First-principles data

Task: estimate the r2SCAN+rVV10 result for LuFeGe2 (Cmcm).
Answer: mean atomic volume 17.0 Å³ per atom

Task: estimate the r2SCAN result for LaLuO3 (Pnma).
Answer: mean atomic volume 14.7 Å³ per atom

Q: What does HSE06+D3(BJ) give for C26H28N4O2 (P21/c) (at 0.5 gigapascals) (remark: doubtful: the cell isn't fully relaxed)?
A: The mean atomic volume is 8.7 Å³ per atom.
As measured, C26H28N4O2 (P21/c) at ambient pressure has a volume of 9.32 Å³/atom (243 K, diffraction).

Q: What does rSCAN give for IrSn2 (Fm-3m)?
A: The mean atomic volume is 21.5 Å³ per atom.
When IrSn2 (Fm-3m) is measured, the volume is 21.22 Å³/atom (diffraction).

Task: estimate the PET-MAD-S 1.6+D3(BJ) (machine-learned potential) result for NaCu3ZrSe2S2 (Cmm2).
Answer: mean atomic volume 21.4 Å³ per atom

Q: What does PET-MAD-S 1.6+D3(BJ) (machine-learned potential) give for C5H5Br2N (Pca21) (at 1.5 gigapascals)?
A: The mean atomic volume is 12.0 Å³ per atom.
In the lab, C5H5Br2N (Pca21) at ambient pressure shows a volume of 13.58 Å³/atom (297 K, diffraction).

Q: What does PBEsol give for W5Al2C3 (R-3m) (under biaxial strain of -1.5% in the (11-20) plane)?
A: The mean atomic volume is 12.4 Å³ per atom.

Task: estimate the BLYP result for 9R-BaGeO3 (R-3m).
Answer: mean atomic volume 14.4 Å³ per atom